How well do first-principles methods describe C10H6CuN4NiS4 (P42/mmc)?

Volume: calculated: r2SCAN+rVV10 14.23 Å³/atom | lab: 14.45 Å³/atom (298 K, diffraction)